Simulation summary

crystal; space group; system; observed; functional; remark; result
lanthanum gold zinc germanide La₂Au₂ZnGe; #59; spin polarization neglected; -; DFT-r2SCAN; -; "shear modulus of elasticity 31.1 GPa; elastic modulus (E) 82.6 GPa"
silver bismuth sulfide AgBi₆S₉; #12; -; -; r2SCAN+rVV10; -; ΔEf -0.38 eV per atom
NH4FeF4; I-4c2; -; -; r2SCAN+rVV10; -; "ρ 2.80 g/cm^3; E_hull (compound itself excluded from the hull) -32 meV per atom; atomisation energy per atom 3.92 eV per atom"
Hg₂TeI₂; #9; -; -; DFT-HSE06; -; "calculated smallest direct gap 2.24 eV; ρ 6.31 g/cm^3; E_hull (compound itself excluded from the hull) 9 meV per atom"
magnesium indium gallium telluride MgInGaTe₄; #160; -; -; DFT-r2SCAN; -; calculated smallest direct gap 0.28 eV
Ba4Cu3Ge20; Pm-3n; -; -; DFT-r2SCAN; -; "ρ 5.97 g/cm^3; E_hull (compound itself excluded from the hull) -39 meV per atom; atomisation energy per atom 3.93 eV per atom; density of states at the Fermi energy 0.31 per eV per atom"
Th₃BiSe₄Cl; #38; -; -; HSEsol; -; ΔEf -1.80 eV per atom
thallium molybdenum chloride TlMoCl₄; #63; -; -; r2SCAN+U+rVV10; -; "ρ 4.39 g/cm^3; E_hull (compound itself excluded from the hull) 88 meV per atom"
Sr2FeSbO6; P21/c; -; -; DFT-PBE; -; "largest local moment 3.71 Bohr magnetons; saturation magnetization 0.00 T; lowest energy among non-FM spin configurations, referenced to FM -96 meV per magnetic atom"
La-Hg-Ga compound LaHgGa; #194; -; -; DFT-PBEsol; metallic, and in good metals electrons carry most of the heat; "mean sound velocity (Debye average) 2.16 km/s; highest acoustic velocity v_max over all propagation directions 3.90 km/s; minimum sound velocity over all directions 1.53 km/s; longitudinal acoustic impedance of the polycrystalline aggregate 32.6 MRayl; Cahill minimum thermal conductivity κ_min at 300 K 0.47 W/mK"
NdSBr; #14; -; volume 27.81 Å³/atom (diffraction); DFT-PBE; -; volume per atom 29.2 Å^3/atom
YNb4N3; R-3m; -; -; DFT-r2SCAN; -; ΔEf -1.15 eV per atom